Computed values

hexagonal Mn$_3$Pt (P6$_3$/mmc, no. 194) by r²SCAN => volume 14.6 Å^3/atom [lab value: Mn3Pt (Pm-3m): volume = 14.08 Å³/atom (diffraction)]